Experiment gives ThB6 (Pm-3m) a volume of 9.80 Å³/atom (diffraction). With MACE-MPA-0 (machine-learned potential), we obtain for ThB₆ (space group Pm3̄m, No. 221) a volume of 9.9 Å³ per atom.